Computed values

According to PBE, ordered CdSe0.5Te0.5 [R3m] has a calculated smallest direct gap of 0.170 eV. At the r2SCAN level, Ac4CdGe2Hg [R-3m] shows a formation energy of -0.53 eV/atom. At the optB88-vdW level, As2K [Fd-3m] shows a bulk modulus of 42 GPa. According to rev-vdW-DF2, 2H-WSe2 [P63/mmc] (-1.5% biaxial strain in the (0001) plane) has a volume of 20.5 Å³/atom. As measured, unstrained WSe2 (P63/mmc) has a volume of 20.15 Å³/atom (diffraction). At the PBEsol level, Br3K6N [Fm-3m] shows a formation energy of -0.86 eV/atom. At the SCAN level, ScNbO4 [P-4m2] (on the lattice of YNbO4) shows a calculated smallest direct gap of 2.378 eV. When unstrained ScNbO4 (monoclinic wolframite-type, P2/c) is measured, the band gap is 4.8 eV (powder, UV-vis diffuse reflectance). According to PW91, O4TiV [Pc] ((010) plane strained biaxially by -3%) (remark: doubtful: the average over energy may be far from the value at the Fermi level itself, and can even change the other way) has a spin polarisation near the Fermi level of 88.02 %. According to rSCAN, cubic BTO [Pm-3m] ((001) plane strained biaxially by -2.4%) (remark: doubtful) has a hole mass (harmonic mean over directions) of 1.162 m_e. According to PBEsol, LiNaNb2O6 [R3] (ε_[0001] = +1%, uniaxial) has a volume of 11.4 Å³/atom. At the SevenNet-0 (machine-learned potential) level, InGa2As3 [Imm2] (+4.5% uniaxial strain along [001], other dimensions held) shows a lowest optical phonon at the zone centre (negative if imaginary) of 63.69 cm⁻¹. At the PBEsol level, PdNiGe2 [Pmn21] (-1.2% uniaxial strain along [010]) shows a lattice constant a of 3.542 Å, a lattice constant b of 5.470 Å, a lattice constant c of 5.994 Å, a density of 8.875 g/cm³, a mean distance to the nearest neighbour of 2.406 Å and a shortest distance from Ge to its first shell of neighbours of 2.394 Å. According to PBE, CeOSe [F-43m] has a volume of 22.1 Å³/atom.